Calculated properties

At the MACE-MPA-0 (machine-learned potential) level, Sc2Pt2Pd2ZnCd (P-4m2) (2 + 2 superlattice) shows a cell volume per atom of 16.8 Å^3/atom.

According to r2SCAN+D3(BJ), S$_{2}$SeTeZr$_{2}$ (P2/m, No. 10) (2/2 superlattice) has a cell volume per atom of 25.8 Å^3/atom.

According to r2SCAN meta-GGA, ordered Mo$_{0.5}$W$_{0.5}$Cr$_{5}$ (Pmma, No. 51) (2/2 superlattice) has a cell volume per atom of 12.1 Å^3/atom.

At the DFT (PBEsol) level, AlInK$_{2}$Sb$_{2}$ (Cm, No. 8) (3/3 superlattice) shows a cell volume per atom of 33.9 Å^3/atom.

According to DFT (PBEsol), Zn2SeS (P4/nmm) (2 + 2 superlattice) has a cell volume per atom of 17.1 Å^3/atom.

According to N12, BiInSe$_{2}$ (R-3m, No. 166) has a cell volume per atom of 28.4 Å^3/atom.

At the PET-OMat-S (machine-learned potential) level, CuLaSSrTe$_{2}$ (Cmcm, No. 63) shows a cell volume per atom of 28.5 Å^3/atom.

According to r2SCAN meta-GGA, B$_{2}$Rh$_{2}$Sr (Fddd, No. 70) has a cell volume per atom of 15.1 Å^3/atom. Measurements on it find a volume of 15.02 Å³/atom (diffraction).

According to DFT (PBEsol), Zr2B (R-3m) has a cell volume per atom of 16.5 Å^3/atom.

At the DFT (PBEsol) level, Co$_{2}$P$_{2}$Ti (P-3m1, No. 164) shows a cell volume per atom of 12.6 Å^3/atom.

At the DFT (PBEsol) level, CoIr$_{2}$Mn (P4/mmm, No. 123) shows a cell volume per atom of 12.4 Å^3/atom.

According to PET-OMat-S (machine-learned potential), As$_{2}$MnP$_{2}$Ru (P2, No. 3) (2/2 superlattice) has a cell volume per atom of 15.2 Å^3/atom.

At the DFT (PBEsol) level, As$_{2}$Nb$_{2}$SiSn (P-4m2, No. 115) (1/1 superlattice) shows a cell volume per atom of 17.6 Å^3/atom.

At the HSEsol level, Ba$_{2}$CsKSb$_{2}$ (P-6m2, No. 187) (2/2 superlattice) shows a cell volume per atom of 39.1 Å^3/atom.

According to r2SCAN meta-GGA, L12 MnNi3 (Pm-3m) has a cell volume per atom of 11.2 Å^3/atom. When it is measured, the volume is 11.60 Å³/atom (diffraction).

At the MACE-MPA-0 (machine-learned potential) level, RbEuO2 (R-3m) shows a cell volume per atom of 18.5 Å^3/atom. In the lab, RbEuO2 (R-3m) shows a volume of 17.98 Å³/atom (diffraction).

According to r2SCAN meta-GGA, Na$_{2}$SSeSr (P-3m1, No. 164) (4/4 superlattice) has a cell volume per atom of 26.1 Å^3/atom.

At the r2SCAN meta-GGA level, EuFLiTe (P4/nmm, No. 129) shows a cell volume per atom of 21.7 Å^3/atom.

According to HSE06 hybrid DFT, Co$_{4}$PtW (F-43m, No. 216) has a cell volume per atom of 12.9 Å^3/atom.

At the DFT (PBEsol) level, Al$_{6}$BiSbTe$_{4}$ (P4/nmm, No. 129) (2/2 superlattice) shows a cell volume per atom of 24.1 Å^3/atom.

At the TM level, AsNbP (P2/c, No. 13) (2/2 superlattice) shows a cell volume per atom of 16.7 Å^3/atom.

According to DFT (PBEsol), AlTa$_{2}$W (P4/mmm, No. 123) has a cell volume per atom of 16.5 Å^3/atom.

At the r2SCAN meta-GGA level, KTaO3 (Pm-3m) shows a cell volume per atom of 12.8 Å^3/atom. In the lab, it shows a volume of 12.69 Å³/atom (298 K, diffraction).

According to r2SCAN meta-GGA, AuHf$_{2}$In (I4/mmm, No. 139) has a cell volume per atom of 20.0 Å^3/atom.